{"compound": "MgZn2SeTe2", "space_group": "P3m1", "method": "GGA-PBEsol", "formation energy [eV per atom]": -0.59}
{"compound": "ThSi2-type YSi2", "system": "+1% biaxial (110) strain at constant perpendicular cell length", "method": "vdW-DF3-opt2", "N(E) within ~0.2 eV of EF [states/eV per atom]": 0.374, "E_strained − E_unstrained [meV atom⁻¹]": 2.377, "mean biaxial stress (tension positive) [GPa]": 2.037}
{"compound": "Hf2CoSi2", "space_group": "C2/m", "system": "+3% biaxial strain in the (001) plane, other dimensions held", "method": "SevenNet-0 (machine-learned potential)", "E_strained − E_unstrained [meV atom⁻¹]": 29.82, "mean biaxial stress (tension positive) [GPa]": 9.454}
{"compound": "tetragonal BeCd3S4", "space_group": "I-42m", "method": "mTASK", "calculated VBM–CBM gap [eV]": 3.51}
{"compound": "rhombohedral Sn2Pb3Se3Te2", "space_group": "R-3m", "method": "HSE", "calculated minimum direct energy gap [eV]": 0.464}
{"compound": "orthorhombic ordered PbGe0.75Sn0.25", "space_group": "Amm2", "system": "pressurized to 1 GPa", "method": "LAK", "volume [Å³/atom]": 35.3}
{"compound": "hexagonal RbKNaAs", "space_group": "P6_3mc", "method": "GGA-PBEsol", "remark": "without LO-TO splitting", "highest phonon wavenumber at q = 0 (without LO–TO splitting) [1/cm]": 160}
{"compound": "monoclinic Ni4AuIn", "space_group": "C2/m", "system": "pressurized to 2.5 GPa", "method": "r²SCAN", "N(E) within ~0.2 eV of EF [states/eV per atom]": 1.163}
{"compound": "monoclinic F", "space_group": "C2/m", "method": "HSE06+D3(BJ)", "remark": "doubtful", "hole conductivity effective mass (directional harmonic mean) [m_0]": 6.064}
{"compound": "cubic CrFe3", "space_group": "Pm-3n", "method": "PBEsol+SOC", "remark": "doubtful", "N(E) within ~0.2 eV of EF [states/eV per atom]": 0.766, "maximum atom-resolved spin moment [μ_B]": 2.345, "maximum magnitude of the site-projected orbital moment [μ_B]": 0.059}
{"compound": "monoclinic PdGeSe4", "space_group": "P2/m", "system": "under biaxial strain of +3% in the (100) plane", "method": "r2SCAN+D3(BJ)", "longest Ge–X distance (X = first-shell neighbor) [Å]": 2.590, "(100) out-of-plane strain [%]": -3.553}
{"compound": "monoclinic TaPtSe3Te", "space_group": "Cm", "system": "under biaxial strain of -2% in the (100) plane", "method": "r2SCAN+D3(BJ)", "lattice parameter a [Å]": 14.20, "unit-cell edge length b [Å]": 3.569, "cell parameter along the c axis [Å]": 6.034, "density [g/cm^3]": 8.877, "mean nearest-neighbour (NN) spacing [Å]": 2.539, "shortest Ta nearest-neighbour distance [Å]": 2.451}
{"compound": "tetragonal BeAu2GeO4", "space_group": "I-4", "method": "LDA", "calculated VBM–CBM gap [eV]": 0.00}
{"compound": "tetragonal Ca3Ag2Ga", "space_group": "P4/mmm", "system": "under biaxial strain of +2% in the (100) plane", "method": "r²SCAN", "volume [Å³/atom]": 25.5}
{"compound": "orthorhombic BaGa2B2O7", "space_group": "Cmcm", "method": "LDA", "calculated minimum direct energy gap [eV]": 4.087}
{"compound": "tetragonal ordered W1.5Mo1.5Pt", "space_group": "P-4m2", "system": "under biaxial strain of -2.4% in the (001) plane", "method": "optPBE-vdW", "N(E) within ~0.2 eV of EF [states/eV per atom]": 0.832, "E_strained − E_unstrained [meV atom⁻¹]": 16.79, "mean biaxial stress (tension positive) [GPa]": -7.174}
{"compound": "CsRbSnF6", "space_group": "P312", "method": "r²SCAN", "volume [Å³/atom]": 23.2}
{"compound": "tetragonal SiPd2", "space_group": "I4/mmm", "method": "HSE", "N(E) within ~0.2 eV of EF [states/eV per atom]": 0.267}
{"compound": "Cu6GeWSe8", "space_group": "F-43m", "method": "r²SCAN", "density [g/cm^3]": 6.071, "mean nearest-neighbour (NN) spacing [Å]": 2.406, "lattice parameter a [Å]": 11.16, "mean bond length between the Ge site and its 4 nearest neighbours [Å]": 2.432, "measured": "Cu6GeWSe8 (cubic): density = 6.104 g/cm³ (calculated from X-ray cell)"}
{"compound": "trigonal Mn2Co3Ge", "space_group": "P-3m1", "system": "pressurized to 6 GPa", "method": "MS-PBEl", "volume [Å³/atom]": 11.1}
{"compound": "beta-cristobalite SiO2", "space_group": "I-42d", "system": "sheared by +4.5% between the [100] and [001] axes", "method": "GGA-PBEsol", "effective mass of electrons [m_0]": 0.55, "measured": "SiO2 (amorphous): electron mass = 0.5 m_e (film, tunnelling effective mass, thermally grown thin oxide, Fowler-Nordheim tunnelling)"}
{"compound": "orthorhombic Cs4F3Br", "space_group": "Pmmm", "method": "GGA-PBEsol", "volume [Å³/atom]": 32.0}
{"compound": "Nb2AsP", "space_group": "Cm", "system": "+3% uniaxial strain along [001], other dimensions held", "method": "AM05", "N(E) within ~0.4 eV of EF [states/eV per atom]": 0.304}
{"compound": "γ-glycine (C2H5NO2)", "system": "pressurized to 1 GPa", "method": "HSE06+D3", "lattice parameter a [Å]": 6.885, "cell parameter along the c axis [Å]": 5.421, "density [g/cm^3]": 1.680, "mean nearest-neighbour (NN) spacing [Å]": 1.118, "shortest H nearest-neighbour distance [Å]": 1.031, "longest H–X distance (X = first-shell neighbor) [Å]": 1.089, "measured": "C2H5NO2 (P31) at ambient pressure: a = 6.982, c = 5.475 Å (100 K, diffraction)"}
{"compound": "cubic Mo4MnGaSe8", "space_group": "F-43m", "method": "r²SCAN", "N(E) within ~0.4 eV of EF [states/eV per atom]": 0.480, "spin polarization P close to the Fermi level [%]": -84.13, "maximum atom-resolved spin moment [μ_B]": 3.296}
{"compound": "BaPdIrSi2", "space_group": "I-4m2", "method": "PET-OMat-S (machine-learned potential)", "lowest q = 0 optical phonon frequency ν_opt (minus sign if imaginary) [1/cm]": 81.59}
{"compound": "rhombohedral TlAgMnSnI6", "space_group": "R3", "method": "optPBE-vdW", "strong-absorption onset (α = 10 μm⁻¹) [eV]": 2.017, "R(589 nm) [%]": 32.23, "RI at 589 nm": 3.491, "589 nm extinction coefficient": 0.660, "RI at 193 nm": 1.702, "193 nm extinction coefficient": 1.322}
{"compound": "hexagonal LuIrAl", "space_group": "P-62m", "system": "under biaxial strain of -2.4% in the (0001) plane", "method": "GGA-PBEsol", "N(E) within ~0.2 eV of EF [states/eV per atom]": 0.732, "E_strained − E_unstrained [meV atom⁻¹]": 5.583, "mean biaxial stress (tension positive) [GPa]": -2.030}
{"compound": "rhombohedral Ta2Co3Ir", "space_group": "R-3m", "method": "SCAN", "remark": "doubtful: it includes the strain energy of another functional's geometry", "formation energy [eV per atom]": -0.32}
{"compound": "rhombohedral Mg2GaVO6", "space_group": "R3", "method": "GGA-PBEsol", "lowest q = 0 optical phonon frequency ν_opt (minus sign if imaginary) [1/cm]": 148.5, "⟨ε∞⟩": 5.127, "long-wavelength index of refraction (isotropic average)": 2.264, "optical anisotropy Δn (ne − no)": -0.244}
{"compound": "Ca2GeO4", "space_group": "Ama2", "method": "r²SCAN", "calculated minimum direct energy gap [eV]": 4.162}
{"compound": "rhombohedral AgMnS2", "space_group": "R3m", "method": "SevenNet-l3i5 (machine-learned potential)", "volume [Å³/atom]": 17.5}